Simulation summary

La2CuGaAl6 (P4mm) was studied in DFT (r2SCAN), where its bulk modulus equals 81 GPa. TlCa3N3 (No. 123) was studied in DFT (r2SCAN), where its bulk modulus equals 79 GPa. CeBN (No. 63) was studied in DFT (r2SCAN), where its bulk modulus equals 156 GPa. YMoN2 (Pnma) was studied in DFT (r2SCAN), where its bulk modulus equals 225 GPa. Zn2PN3 (No. 44) was studied in DFT (r2SCAN), where its bulk modulus equals 192 GPa. AgGaTeS (Cc) was studied in r²SCAN+rVV10, where its bulk modulus equals 58 GPa. Within DFT (r2SCAN), FeB-type titanium monosilicide is found to have a bulk modulus of 155 GPa. La8Be7AlGe4Si4 (P63mc) was studied in DFT (r2SCAN), where its bulk modulus equals 81 GPa. FeIr8 (No. 139) was studied in DFT (r2SCAN), where its bulk modulus equals 343 GPa. K3MnGa2O6(OH)4 (No. 8) was studied in DFT (r2SCAN), where its bulk modulus equals 18 GPa. Within r²SCAN+U, SrGdMnGaO6 (P21) is found to have a bulk modulus of 184 GPa. Experimentally, La2O3 (P-3m1) has a bulk modulus of 113 GPa (powder, high-pressure equation of state). Within DFT (r2SCAN), lanthanum oxide (La2O3) (No. 60) is found to have a bulk modulus of 124 GPa.